When the Hf-Pt-Cu compound HfPtCu4 (space group No. 216) is calculated with PET-OMat-S (machine-learned potential), the volume per atom is 13.5 A^3/atom.
We ran r2SCAN meta-GGA on Ag (+1.6% uniaxial strain along [111]) and found that its calculated energy band gap is 0.00 eV. Experimentally, unstrained Ag (Fm-3m) has a band gap of 0 eV (a metal, no gap).